Simulation summary

Crystal; Symmetry; experiment; Functional; Compression modulus [GPa]
monoclinic GeSc5Se5; C2/m; -; PET-OMat-S (machine-learned potential); 67
tetragonal Al5Fe4Ir; P4/mmm; -; MACE-MPA-0 (machine-learned potential); 153
Hf4CrN4; I4/m; -; SevenNet-l3i5 (machine-learned potential); 188
tetragonal Al3Co3Ir4Pt2; I4/mmm; -; DFT (PBEsol); 253
rhombohedral AlGa3Mg2O8; R-3m; -; SevenNet-l3i5 (machine-learned potential); 166
orthorhombic Br3CsPb; Cmcm; Br3CsPb (orange 3D perovskite, Pnma): bulk modulus = 15 GPa (single crystal, high-pressure single-crystal XRD); DFT (PBEsol); 17
orthorhombic As2Ga5P3; Imm2; -; MACE-MPA-0 (machine-learned potential); 77
rhombohedral O6Pb2RuTa; R-3; -; DFT (PBEsol); 197